First-principles data

Crystal & Symmetry & System & Functional & Result & measured \\
\hline
TiW2MoSi8 & Cmmm & - & PBEsol & density ρ 7.571 g/cm³; mean nearest-neighbor separation 2.607 Å; lattice constant a 4.536 Å; b lattice parameter 7.872 Å; unit-cell parameter c 9.045 Å; average Ti-site bond length (10 nearest neighbors) 2.614 Å & - \\
SnGe2 & Pnnm & - & PBE & density ρ 6.029 g/cm³; mean nearest-neighbor separation 2.644 Å; lattice constant a 6.337 Å; b lattice parameter 7.304 Å; unit-cell parameter c 3.142 Å; average Sn-site bond length (6 nearest neighbors) 2.915 Å & - \\
Li2Au & I4/mcm & - & LDA & density ρ 7.004 g/cm³; mean nearest-neighbor separation 2.630 Å; lattice constant a 6.113 Å; unit-cell parameter c 5.351 Å; average Li-site bond length (15 nearest neighbors) 3.060 Å & - \\
ordered NbAs0.5P0.5 & P1 & - & r2SCAN & density ρ 7.234 g/cm³; mean nearest-neighbor separation 2.553 Å; lattice constant a 6.277 Å; b lattice parameter 6.774 Å; unit-cell parameter c 6.816 Å & - \\
ordered Cd0.5Zn0.5Te & I-42d & - & PBEsol & density ρ 5.866 g/cm³; mean nearest-neighbor separation 2.670 Å; lattice constant a 6.276 Å; unit-cell parameter c 12.45 Å; shortest distance between cadmium and a neighbouring atom 2.797 Å & - \\
α-Ga & - & - & PBE & density ρ 5.702 g/cm³; mean nearest-neighbor separation 2.535 Å; lattice constant a 4.574 Å; b lattice parameter 7.744 Å; unit-cell parameter c 4.586 Å; shortest distance between gallium and a neighbouring atom 2.535 Å & density 5.9037 g/cm³ (302.9 K, solid at the melting point), a = 4.523, b = 7.661, c = 4.524 Å (diffraction, on the paper's own axes) \\
TaMo5N6 & P3m1 & - & r2SCAN & density ρ 8.540 g/cm³; mean nearest-neighbor separation 1.968 Å; lattice constant a 3.015 Å; unit-cell parameter c 18.39 Å; average Mo-site bond length (4 nearest neighbors) 2.032 Å & - \\
epsilon-VPO5 & Cc & - & PBEsol & density ρ 3.280 g/cm³; mean nearest-neighbor separation 1.554 Å; lattice constant a 7.230 Å; b lattice parameter 7.009 Å; unit-cell parameter c 7.257 Å; conventional unit-cell parameter β 116.9 degrees & a = 7.266, b = 6.893, c = 7.265 Å (epsilon, monoclinic, powder, X-ray diffraction, on the paper's own axes) \\
Ni2Si3 & P-3m1 & - & PBE & density ρ 5.190 g/cm³; mean nearest-neighbor separation 2.344 Å; lattice constant a 3.843 Å; unit-cell parameter c 5.044 Å; average Ni-site bond length (7 nearest neighbors) 2.383 Å & - \\
ordered InP0.2As0.8 & Cm & - & r2SCAN & density ρ 5.382 g/cm³; mean nearest-neighbor separation 2.611 Å; lattice constant a 14.23 Å; b lattice parameter 4.293 Å; unit-cell parameter c 10.51 Å; conventional unit-cell parameter β 119.5 degrees & - \\
CaZnO2 & R3m & - & PBEsol & density ρ 3.944 g/cm³; mean nearest-neighbor separation 2.028 Å; lattice constant a 3.447 Å; unit-cell parameter c 16.87 Å; average Ca-site bond length (4 nearest neighbors) 2.182 Å & - \\
YAg2 & I4/mmm & - & PBE & density ρ 7.766 g/cm³; mean nearest-neighbor separation 3.046 Å; lattice constant a 3.750 Å; unit-cell parameter c 9.262 Å; average Y-site bond length (10 nearest neighbors) 3.078 Å & a = 3.701, c = 9.201 Å (MoSi2 type) \\
La2TlAlO6 & P4/mmm & - & PBE & density ρ 7.394 g/cm³; mean nearest-neighbor separation 2.115 Å; lattice constant a 4.093 Å; unit-cell parameter c 8.114 Å; average Tl-site bond length (6 nearest neighbors) 2.120 Å & - \\
Ta4GeC3 & P-43m & +0.5% uniaxial strain along [001] & LDA & density ρ 11.08 g/cm³; mean nearest-neighbor separation 2.129 Å; min. Ge–1NN distance 2.507 Å; maximum first-shell bond length around germanium 2.507 Å; strain averaged over the two transverse directions -0.184 % & - \\
Y2Pd2SiTe & R3m & - & PBEsol & density ρ 6.910 g/cm³; mean nearest-neighbor separation 2.698 Å; lattice constant a 4.507 Å; unit-cell parameter c 22.39 Å; average Pd-site bond length (8 nearest neighbors) 2.774 Å & - \\
Ga2S3 & R-3c & - & PBE & density ρ 4.153 g/cm³; mean nearest-neighbor separation 2.429 Å; lattice constant a 6.224 Å; unit-cell parameter c 16.85 Å; average Ga-site bond length (6 nearest neighbors) 2.493 Å & Ga2S3 (Cc): density 3.7 g/cm³ \\